a Pourbaix diagram (r²SCAN, with tabulated energies of ions and oxides) predicts that Ti6RhGa intermetallic [No. 53] (pH: 1) has a thermodynamic driving force for aqueous decomposition at pH 1 and a potential of 0.5 V of 4.74 eV atom⁻¹, a dissolved plus gaseous atom fraction on an O- and H-free basis (pH = 1, E = 0.5 V) of 88 % and a volume of oxygen-bearing solid decomposition products relative to the original volume at 0.5 V and pH 1 of 0.0.